Computed values

r²SCAN gives VWRh6B2 (Fm-3m) a largest atomic moment of 2.15 μB, a magnetisation of 0.27 T, a size of the spin polarisation at Fermi level of 81 % and a lead of parallel spins over the best other order of 46 meV per magnetic atom.

r2SCAN+U predicts that WMoF6 (P2/c) has a largest atomic moment of 1.75 μB, a magnetisation of 0.00 T and a lead of parallel spins over the best other order of -12.1 meV per magnetic atom.

r²SCAN gives CuFe (P4/mmm, no. 123) a largest atomic moment of 2.94 μB, a magnetisation of 1.43 T, a size of the spin polarisation at Fermi level of 53 % and a lead of parallel spins over the best other order of 74 meV per magnetic atom. Experimentally, Fe0.5Cu0.5 (alloy, Fm-3m) has an ordered moment of 2.35 μB (for Fe, low-temperature saturation magnetization). Experimentally, CuFe (alloy, Fm-3m) has a saturation moment per atom of 1.162 μB (0 K, saturation magnetization).

r2SCAN+U predicts that Br₂CoI₄Zr (C2/m, no. 12) has a largest atomic moment of 2.58 μB, a magnetisation of 0.00 T and a lead of parallel spins over the best other order of -5 meV per magnetic atom.